{"compound": "NbCo", "space_group": "Pnma", "method": "vdW-DF-cx", "electronic density of states near the Fermi level (within about 0.4 eV) [states/eV per atom]": 1.058}
{"compound": "PbZrSn2O7", "space_group": "P21/m", "method": "HSE06", "cell volume per atom [Å^3/atom]": 14.3}
{"compound": "NiWSb2", "space_group": "P63/mmc", "method": "PBEsol", "electronic density of states near the Fermi level (within about 0.2 eV) [states/eV per atom]": 0.419, "G_VRH [GPa]": 65.94, "Hill-averaged Young's modulus [GPa]": 171.8, "C11 [GPa]": 190.6, "C12 [GPa]": 102.1, "C13 [GPa]": 126.3}
{"compound": "Mn6S4SeTe", "space_group": "Cm, #8", "method": "PBEsol", "remark": "not the ground state", "electronic density of states near the Fermi level (within about 0.4 eV) [states/eV per atom]": 0.625, "spin polarisation near the Fermi level [%]": -21.44, "maximum local spin moment [μB]": 4.189}
{"compound": "fluorite neptunium(IV) oxide", "experiment": "a = 5.434 Å (diffraction), density = 11.11 g/cm³ (cubic)", "method": "PBEsol", "length of lattice vector a [Å]": 5.321, "mass density [g/cm3]": 11.86, "average distance from each atom to its closest neighbor [Å]": 2.304}
{"compound": "Nb3MoC4", "space_group": "R-3m", "method": "PBEsol", "remark": "without LO-TO splitting", "highest Γ-point phonon frequency [1/cm]": 667}
{"compound": "hydrogen chloride (HCl)", "space_group": "Pm-3m, #221", "system": "under an applied pressure of 1.5 GPa", "method": "rev-vdW-DF2", "calculated E_gap [eV]": 0.00}
{"compound": "AuPF6", "space_group": "C2/c", "method": "LDA", "calculated E_gap [eV]": 2.34}
{"compound": "NiRhVTa5", "space_group": "P1, #1", "system": "P1 configuration, 50% heteroatomic pairs", "method": "PBEsol", "cell volume per atom [Å^3/atom]": 15.8}
{"compound": "CrK2Cl2Br2", "space_group": "I4/mmm, #139", "method": "vdW-DF-cx", "cell volume per atom [Å^3/atom]": 28.1}
{"compound": "BiIn2Cu", "space_group": "R3m, #160", "system": "+2.4% (0001) biaxial strain", "method": "PBEsol", "electronic density of states near the Fermi level (within about 0.2 eV) [states/eV per atom]": 0.417, "mean magnitude of the group velocity on the Fermi surface [10⁵ m/s]": 9.284, "average in-plane stress (tensile positive) [GPa]": 1.333}
{"compound": "AlInSe2", "space_group": "R-3m, #166", "method": "PBEsol", "E_f [eV/atom]": -0.60}
{"compound": "Ga12Ti", "space_group": "Im-3, #204", "method": "PET-OMat-S (machine-learned potential)", "cell volume per atom [Å^3/atom]": 18.0}
{"compound": "Hg3Pb3S2Se4", "space_group": "P-3m1, #164", "method": "PBEsol", "remark": "without LO-TO splitting", "highest Γ-point phonon frequency [1/cm]": 228}
{"compound": "Pd3Mg5", "space_group": "Cmmm, #65", "method": "LDA", "remark": "doubtful: it includes the strain energy of another functional's geometry", "E_f [eV/atom]": -0.55}
{"compound": "C24H14N2O2Te2", "space_group": "P2_1/c, #14", "method": "rVV10", "remark": "without LO-TO splitting", "highest Γ-point phonon frequency [1/cm]": 3370}